With LDA, we obtain for Ti<sub>3</sub>CuGa<sub>3</sub>(001) surface (No. 12) (13.4 Å thick layer) a density of states N(E) averaged over approximately E<sub>F</sub> ± 0.2 eV of 0.796 states/eV per atom. Calculations on a sheet of Mg2BrI3 (Pm) (1 layer) with PET-MAD-S 1.6+D3(BJ) (machine-learned potential) yield a cleaving energy of 0.19 J/m^2. Calculations on ZrCuGa(110) surface (No. 216) (6.3 Å thick layer) with HSE06 yield a density of states N(E) averaged over approximately E<sub>F</sub> ± 0.2 eV of 0.585 states/eV per atom. Calculations on Ag substituting for Ta in Ta2Si (I4/mcm) (1 in 16) with r2SCAN yield a ΔE<sub>sub</sub> of 2.36 eV. With r2SCAN, we obtain for the neutral point defect V<sub>Nb</sub> (11-fold site) in Nb<sub>5</sub>Ga<sub>2</sub>Sb (No. 140) (pure-element reservoirs, 32-atom supercell) a ΔE<sub>f</sub> of 2.82 eV. Calculations on the point defect Nb<sub>Ta</sub> in 2Ha-TaSe<sub>2</sub> (1/8 substitution) with rev-vdW-DF2 yield a ΔE<sub>sub</sub> of -0.12 eV. With B3LYP, we obtain for the neutral point defect V<sub>Fe</sub> in Sr<sub>2</sub>FeO<sub>3</sub> (No. 71) (30-atom host supercell) a calculated max. energy gap near E<sub>F</sub> of 2.274 eV, a calculated energy gap between occupied and unoccupied states of 2.274 eV, a net spin magnetization integrated over the cell of 14 μB and a highest spin magnetic moment among all atomic sites of 3.424 μB. With optB86b-vdW, we obtain for MgZn2Al2 (I4/mmm) a density of states N(E) averaged over approximately E<sub>F</sub> ± 0.2 eV of 0.282 states/eV per atom. Calculations on a thin film exposing the (010) face of K<sub>2</sub>N<sub>2</sub>Cl (thickness ≈ 8 Å, indices referred to the ordered cell, Cs substituted for the outermost K) with PBEsol yield a mean distance to the closest neighbouring atom of 2.179 Å, a height difference Δz between the highest and lowest atoms of 6.728 Å and a distance from a substituted site to the nearest host atom in the film of 2.821 Å. With PBEsol, we obtain for KF(110) surface (No. 221) (6.7 Å thick layer) a γ<sub>surf</sub> of 0.33 J/m^2. Calculations on a free-standing 2D crystal of BiIn<sub>2</sub>SbTe<sub>6</sub> with r²SCAN+rVV10 (remark: doubtful) yield an ionization potential (IP) of 5.14 eV. Calculations on MgPt6Pd (Fm-3m) with OFR2 yield a density of states N(E) averaged over approximately E<sub>F</sub> ± 0.4 eV of 0.996 states/eV per atom. With r2SCAN, we obtain for the (100) surface of MgPdAu6 (I4/mmm) (6.0 Å film) a γ<sub>surf</sub> of 1.22 J/m^2. With HSE12, we obtain for Zr<sub>2</sub>PtSi<sub>2</sub>(100) surface (No. 71) (3.8 Å thick layer) (remark: doubtful) a density of states N(E) averaged over approximately E<sub>F</sub> ± 0.2 eV of 0.647 states/eV per atom. With r²SCAN+D3(BJ)-ATM, we obtain for the point defect Sn<sub>As</sub> (site 1 of 3) in Ga<sub>3</sub>B<sub>3</sub>NAs<sub>5</sub> (No. 3) (1/10 substitution) a calculated energy gap between occupied and unoccupied states of 0.000 eV. With r2SCAN, we obtain for the neutral point defect Ca<sub>Sr</sub> in SrCa<sub>2</sub>Ir (No. 63) (24-atom host supercell) an average outward breathing displacement of the defect's nearest neighbours of 0.000 Å and a max. displacement of host atoms of 0.118 Å. Calculations on the neutral point defect Ag<sub>In</sub> (site 2 of 4) in Au<sub>3</sub>Ag<sub>5</sub>In<sub>4</sub> (No. 156) (48-atom host supercell) with HSE06 yield a density of states N(E) averaged over approximately E<sub>F</sub> ± 0.4 eV of 0.249 states/eV per atom. Calculations on RuCuO<sub>4</sub>(010) surface (No. 14) (8.7 Å thick layer) with PBEsol+DMFT yield a highest long-lived on-site d-electron moment in the paramagnetic (PM) phase of 0.420 μB, a highest instantaneous on-site magnetic moment of the d electrons of 1.752 μB and a quasi-particle mass in units of the bare band mass of 1.476. With HSE06, we obtain for CaCu<sub>2</sub>GeSe<sub>4</sub>(100) surface (No. 121) (9.1 Å thick layer) a mean distance to the closest neighbouring atom of 2.414 Å, a distance between the top and bottom atomic planes of the slab of 8.957 Å and a shortest nearest-neighbor distance of 2.327 Å. With optB88-vdW+U, we obtain for KCrS<sub>2</sub> (No. 160) a highest spin magnetic moment among all atomic sites of 3.146 μB. In experiments on KCrS2 (R-3m), the ordered moment is 3.04 μB (powder, for Cr, neutron diffraction). Calculations on a (111) film of Pt (about 9 Å thick) with LDA yield a work function φ of 6.03 eV. Calculations on TiNi<sub>8</sub>(110) surface (No. 139) (15.8 Å thick layer) with r2SCAN yield a work function φ of 4.68 eV. With HSE06, we obtain for a (110) film of Nb2WMo (about 9 Å thick, with Ta for the outermost Mo) a density of states N(E) averaged over approximately E<sub>F</sub> ± 0.2 eV of 0.651 states/eV per atom. Calculations on the point defect N<sub>B</sub> in Co<sub>2</sub>B (No. 140) (1/8 substitution) with HSE06 (remark: doubtful: the cell isn't fully relaxed) yield a density of states N(E) averaged over approximately E<sub>F</sub> ± 0.4 eV of 0.237 states/eV per atom, a near-E<sub>F</sub> spin polarization of -12.21 %, a net spin magnetization integrated over the cell of 28.14 μB and a highest spin magnetic moment among all atomic sites of 2.038 μB.